At the DFT (r2SCAN) level, orthorhombic VHf2NbC4 [Pmmm] shows an average volume per atom of 11.3 Å³ per atom.

At the PET-MAD-S 1.6 (machine-learned potential) level, rhombohedral PtSnO2 [R-3m] shows an average volume per atom of 14.4 Å³ per atom.

According to PET-OMAD-S (machine-learned potential), trigonal GeSn2 [P-3m1] (at 4.5 GPa) has an average volume per atom of 28.2 Å³ per atom.

At the PET-OMat-S (machine-learned potential) level, MnFe2Pt2Ni7 [Pmmm] shows an average volume per atom of 12.0 Å³ per atom.

According to MACE-MPA-0 (machine-learned potential), Be2Cr [P63/mmc] (-1.6% biaxial strain in the (10-10) plane) has an average volume per atom of 8.5 Å³ per atom.

At the DFT-PBE level, zinc-blende NbN shows an average volume per atom of 13.6 Å³ per atom. Measurements on NbN (Fm-3m) find a volume of 10.47 Å³/atom (diffraction).

According to PET-OMat-S (machine-learned potential), Heusler Ni2MgSn has an average volume per atom of 14.6 Å³ per atom. When Ni2MgSn (Fm-3m) is measured, the volume is 14.17 Å³/atom (diffraction).

At the PET-OMat-S (machine-learned potential) level, RhCo [P-6m2] shows an average volume per atom of 12.7 Å³ per atom.

At the CHGNet 0.3.0 (machine-learned potential) level, tetragonal La2FeAlO6 [P4/mmm] shows an average volume per atom of 11.7 Å³ per atom.

At the rev-vdW-DF2 level, PbZnTe2 [P-6m2] shows an average volume per atom of 37.6 Å³ per atom.

According to vdW-DF2, monoclinic In2GaAl2Sb5 [Cm] (-4.5% biaxial strain in the (001) plane) has an average volume per atom of 33.9 Å³ per atom.

According to DFT (r2SCAN), monoclinic Cd5ZnTe6 [C2/m] has an average volume per atom of 28.6 Å³ per atom.

According to MACE-MPA-0 (machine-learned potential), monoclinic Y3AlO6 [Cm] has an average volume per atom of 14.9 Å³ per atom.

According to DFT-PBE, HfZrN2 [P4/mmm] has an average volume per atom of 11.9 Å³ per atom.

According to EAM (force field), Fe2Co3Pt3 [P-4m2] (-0.8% biaxial strain in the (001) plane) has an average volume per atom of 12.3 Å³ per atom.

According to DFT-PBEsol, PtIrSi [Pm] has an average volume per atom of 14.3 Å³ per atom.

At the DFT-PBEsol level, monoclinic ordered Sn0.3125Ge0.6875 [Pm] (+0.8% biaxial strain in the (001) plane) shows an average volume per atom of 26.7 Å³ per atom.

At the DFT-PBEsol level, orthorhombic ZrGeSi [F222] shows an average volume per atom of 16.9 Å³ per atom.

At the rigid-ion Morse (force field) level, tetragonal Ba2ZrTiO6 [P4/mmm] (-0.8% biaxial strain in the (100) plane) shows an average volume per atom of 13.6 Å³ per atom.

According to DFT (r2SCAN), monoclinic Ga3AlB2N6 [Cm] (at 2.5 GPa) has an average volume per atom of 9.2 Å³ per atom.

At the DFT-PBEsol level, epsilon-TiH2 [I4/mmm] (-0.8% biaxial strain in the (001) plane) shows an average volume per atom of 6.9 Å³ per atom. As measured, unstrained TiH2 (I4/mmm) has a volume of 7.25 Å³/atom (diffraction).

According to GFN1-xTB (tight binding), InGa2As3 [I-4m2] (+2.4% biaxial strain in the (001) plane) has an average volume per atom of 25.0 Å³ per atom.

According to DFT-PBEsol, orthorhombic GeBi2SeTe3 [Imm2] has an average volume per atom of 31.7 Å³ per atom.

At the WC level, trigonal InMgBiH6 [P3m1] shows an average volume per atom of 13.6 Å³ per atom.

According to DFT-PBEsol, ZrSnS4 [P-4m2] has an average volume per atom of 21.0 Å³ per atom.

According to DFT-PBEsol, CuPt-ordered In0.5Ga0.5Sb [R3m] has an average volume per atom of 31.6 Å³ per atom.

According to r2SCAN+rVV10, TeCrO6 [Amm2] has an average volume per atom of 12.9 Å³ per atom.

According to DFT-PBE, WCoSi [Amm2] has an average volume per atom of 12.4 Å³ per atom.

According to DFT-PBE, trigonal CdHgSSe [P3m1] has an average volume per atom of 28.3 Å³ per atom.

According to DFT-PBE, B2 ScAl has an average volume per atom of 19.3 Å³ per atom.

According to PET-OMat-S+D3(BJ) (machine-learned potential), orthorhombic In3GaP3As [Pmm2] has an average volume per atom of 24.8 Å³ per atom.

At the CHGNet 0.3.0 (machine-learned potential) level, monoclinic Co6HfZr2Si6 [C2/m] (-1.6% biaxial strain in the (001) plane) shows an average volume per atom of 13.3 Å³ per atom.